Calculated properties

ordered Hf0.25Zr0.25Ti0.5Si (space group Pmmm), at 6 GPa by DFT-LDA => DOS within ~0.2 eV of EF 0.500 states/eV per atom
Mn2AlSb (space group P21) by GGA-PBE => DOS within ~0.2 eV of EF 0.511 states/eV per atom, DOS spin polarization near EF -42.43 %, maximum spin magnetic moment on a single atom 2.346 μB
TiMoGe2 (space group P-6m2), biaxially strained by +1.6% in the (0001) plane by r²SCAN => DOS within ~0.2 eV of EF 0.605 states/eV per atom, ⟨vF⟩ 3.865 10⁵ m/s, ΔE vs. the undeformed cell 2.433 meV/atom, average in-plane stress (tensile positive) 1.597 GPa
W3Al (space group Immm) by GGA-PBE => DOS within ~0.2 eV of EF 0.672 states/eV per atom, ⟨vF⟩ 3.971 10⁵ m/s
TaRuRhCo (space group Pmmm), -1.5% strain applied along the [010] axis by GGA-PBE => DOS within ~0.2 eV of EF 0.872 states/eV per atom, ⟨vF⟩ 3.907 10⁵ m/s
copper indium oxide (space group P4mm) by r2SCAN+rVV10 => DOS within ~0.2 eV of EF 0.282 states/eV per atom, ⟨vF⟩ 5.817 10⁵ m/s
Hf3Ta3C4 (space group P-3m1), at 5 GPa by LAK => DOS within ~0.2 eV of EF 0.493 states/eV per atom
MoHfTe4 (space group P-6m2) by r2SCAN+rVV10 => DOS within ~0.2 eV of EF 0.231 states/eV per atom
Cu3Au-type FeAu3 by r²SCAN (remark: not the ground state) => DOS within ~0.2 eV of EF 1.160 states/eV per atom, DOS spin polarization near EF -75.02 %, maximum spin magnetic moment on a single atom 3.274 μB; vs experiment: FeAu3 (alloy, Fm-3m): ordered moment = 3 μB (for Fe, SQUID magnetometry)
HfVTiO6 (space group P3m1), at 10 GPa by GGA-PBEsol => DOS within ~0.2 eV of EF 0.265 states/eV per atom, DOS spin polarization near EF 100 %, maximum spin magnetic moment on a single atom 1.158 μB
ordered SnSSe0.5Te0.5 (space group P3m1) by LDA+SOC => DOS within ~0.2 eV of EF 0.243 states/eV per atom
body-centered cubic gold by GGA-PBEsol => DOS within ~0.2 eV of EF 0.283 states/eV per atom, ⟨vF⟩ 13.95 10⁵ m/s, C11 174.3 GPa, C12 186.5 GPa, C44 78.68 GPa